Within LDA, the (101) surface of PdTl2Br2Cl4 in I4/mmm (11.3 Å film) is found to have an ionisation energy of 6.91 eV.
Ga6AsP4Sb in No. 1 was studied in PBE0, where its calculated band-gap energy equals 1.82 eV.
When bulk Ti2In5 (P4/mbm) is measured, the band gap is 0 eV (metallic, no gap). Within HSE06, a (100)-oriented surface of Ti2In5 in No. 127 (film 14.9 angstroms in thickness) is found to have a calculated band-gap energy of 0.00 eV.
Within LDA, Pb replacing Sb (Pb_{Sb}) in silver antimony telluride (AgSbTe2) in No. 141 (1 out of 8) (remark: doubtful) is found to have a ΔE_sub of -0.44 eV.
A (010)-oriented surface of CaPb2Te3 in No. 71 (film 9.6 angstroms in thickness) was studied in LDA (remark: doubtful: it includes the strain energy of another functional's geometry), where its surface formation energy equals 0.38 J/m^2.
Sr2AlBiO6 in No. 14 was studied in N12, where its calculated largest gap near EF equals 2.929 eV and its calculated gap between the highest occupied and lowest unoccupied levels equals 1.242 eV.
Within r²SCAN, a neutral O vacancy defect (Vac_{O}) (site 3 of 8) in Na2Te3Mo3O16 in No. 5 (periodic cell with 24 atoms) is found to have a total spin magnetic moment of the cell of 2 Bohr magnetons.
The (100) surface of YSc4N5 in I4/m (14.4 Å film) was studied in r²SCAN, where its electron affinity equals 2.96 eV.
Within PBEsol, VZn5Pt3 in No. 44 (remark: doubtful: the cell and its end members may not have kept one structure) is found to have an excess enthalpy over a mechanical mixture of I4/mmm VZn8 and I4/mmm VPt8 of -290.9 meV atom⁻¹.
Vanadium replacing Hf in Hf2CSn in No. 166 (1 out of 14) was studied in r²SCAN, where its ΔE_sub equals 1.24 eV.
A (0001)-oriented surface of Au2Sb in No. 194 (film 17.1 angstroms in thickness) was studied in LDA (remark: doubtful: it includes the strain energy of another functional's geometry), where its surface formation energy equals 1.63 J/m^2.
Within HSE06, a neutral Ga vacancy defect (Vac_{Ga}) in Sc3RuRh2Ga3 in No. 189 (pure-element reservoirs, 27-atom supercell) (remark: doubtful: it includes the strain energy of another functional's geometry) is found to have an E_f of 2.45 eV.